DFT results

Within rev-vdW-DF2, Ga4Pd2Sc3 (P-6, No. 174) is found to have a cell volume per atom of 17.5 Å^3/atom.

Within SevenNet-0 (machine-learned potential), CuFeGa2 (P4/mmm, No. 123) (+1.2% uniaxial strain along [001]) is found to have a cell volume per atom of 13.0 Å^3/atom.

Within PBEsol, Mo3Ni2O8 (P6_3mc, No. 186) (-2% biaxial strain in the (0001) plane) (remark: doubtful: this method may have relaxed the cell to another structure than the given one) is found to have a cell volume per atom of 10.8 Å^3/atom.

Ba4Cu (Fdd2, No. 43) was studied in r2SCAN, where its cell volume per atom equals 55.4 Å^3/atom.

ZnHgAs2P2 (C2) (C2 order with 83% unlike pairs) was studied in PET-MAD-S 1.6 (machine-learned potential), where its cell volume per atom equals 22.3 Å^3/atom.

Within MACE-MPA-0 (machine-learned potential), CuGa2PS2 (I-4m2) (+3% uniaxial strain along [001]) is found to have a cell volume per atom of 20.0 Å^3/atom.

Within Stillinger-Weber (force field), Cd2Hg2SSe3 (P3m1, No. 156) is found to have a cell volume per atom of 27.2 Å^3/atom.

LaPb2PtSi (I4mm, No. 107) (+2.4% uniaxial strain along [110]) was studied in PBEsol, where its cell volume per atom equals 24.3 Å^3/atom.

Se4Sn2TaTe2 (P3m1, No. 156) was studied in r2SCAN+rVV10, where its cell volume per atom equals 27.1 Å^3/atom.

orthorhombic perovskite potassium niobate was studied in r2SCAN, where its cell volume per atom equals 13.0 Å^3/atom. As measured, it has a volume of 12.94 Å³/atom (diffraction).

CrF6K (R-3, No. 148) (spins parallel) was studied in SOGGA, where its cell volume per atom equals 14.1 Å^3/atom.

MgZrNi2 (P4/mmm) (P4/mmm order with 67% unlike pairs) was studied in EAM (force field), where its cell volume per atom equals 16.1 Å^3/atom.